First-principles data

Ag$_{2}$SrCdCl$_{6}$ (R3) by DFT-PBEsol -> calculated smallest direct gap 1.913 eV
ordered In$_{0.5}$Ga$_{0.5}$As (R3m) by DFT-r2SCAN -> calculated smallest direct gap 0.150 eV [measured: In0.5Ga0.5As (alloy, F-43m): band gap = 0.75 eV]
P (P2/m), uniaxially strained by -0.5% along [010] by r2SCAN+D3(BJ) (remark: doubtful: the gap is so narrow that the bands may be crossed or inverted) -> calculated smallest direct gap 0.346 eV [measured: unstrained P (black phosphorus (orthorhombic), Cmce): band gap = 0.33 eV (4.4 K, scanning tunneling spectroscopy)]
Lu$_{7}$InO$_{12}$ (Pm) by DFT-PBEsol -> calculated smallest direct gap 2.397 eV
GaAlS$_{2}$Se (Cm), uniaxial ε_[010] = +2.4%, ε$_{⊥}$ = 0 by DD-PBE0 -> calculated smallest direct gap 3.170 eV
BaSr$_{2}$CaSe$_{4}$ (P2/m), uniaxially strained by -1% along [100] by DD-RSH-CAM -> calculated smallest direct gap 3.570 eV
ordered Ge$_{0.875}$Si$_{0.125}$ (P-43m) by HSEsol -> calculated smallest direct gap 1.076 eV
Al$_{3}$P$_{2}$Sb (I-4m2), uniaxial ε_[001] = +2%, ε$_{⊥}$ = 0 by DFT-PBEsol -> calculated smallest direct gap 1.124 eV
Pb$_{5}$SnS$_{4}$Se$_{2}$ (P-3m1), +2.4% (11-20) biaxial strain by DFT-HSE06 -> calculated smallest direct gap 0.731 eV
GaO (Imm2), uniaxially strained by -1% along [010] by DFT-r2SCAN -> calculated smallest direct gap 2.116 eV
LiCdAlTe$_{3}$ (Cm) by DFT-PBEsol -> calculated smallest direct gap 1.362 eV
CsInW$_{2}$O$_{8}$ (P-3m1) by PBE0 -> calculated smallest direct gap 7.145 eV
MgZn$_{2}$CdTe$_{4}$ (Pm) by PBEsol+D3(BJ) -> calculated smallest direct gap 1.131 eV
B$_{2}$AsSb (P-4m2), strained +1.5% in shear between [100] and [001] by DFT-HSE06 -> calculated smallest direct gap 1.471 eV, energy relative to the unstrained cell 1.433 meV/atom, shear stress 1.952 GPa
NaIO$_{3}$ (P6$_{3}$) by HISS -> calculated smallest direct gap 6.314 eV
BaMgBiF (P4/nmm) by PBE0 -> calculated smallest direct gap 2.231 eV [measured: band gap = 0.9 eV (LaOAgS-type (1111) tetragonal, powder, diffuse reflectance)]
zinc-blende BP (F-43m), ε$_{biax}$ = -3.6% in the (111) plane, all other strains zero by SOGGA -> calculated smallest direct gap 2.830 eV [measured: BP (F-43m): smallest direct gap = 4.25 eV (film, photo- and electroreflectance)]
NaCaAsO4 (I-4) by DFT-HSE06 -> calculated smallest direct gap 5.762 eV
Ca$_{6}$Se$_{3}$O$_{2}$ (C2/m), ε$_{biax}$ = +1% in the (001) plane, all other strains zero by GW (G0W0 from HSE06) -> calculated smallest direct gap 1.841 eV
Sr4Zr3PbO12 (Im-3m), on the lattice of Ba4Zr3PbO12 by GW (G0W0 from HSE06) -> calculated smallest direct gap 4.292 eV
CsPbCO$_{3}$F (P-6m2) by PBEsol0 -> calculated smallest direct gap 5.676 eV
MoSiGe (P3$_{2}$12), -0.75% (0001) biaxial strain by DFT-HSE06 -> calculated smallest direct gap 1.033 eV, energy relative to the unstrained cell 1.985 meV/atom, mean in-plane stress, positive in tension -3.092 GPa
Ga$_{2}$BAlN$_{3}$As (Pm) by DFT-HSE06 -> calculated smallest direct gap 1.051 eV
Ca$_{2}$HgO$_{2}$Cl$_{2}$ (C2/m) by evGW@r2SCAN -> calculated smallest direct gap 6.817 eV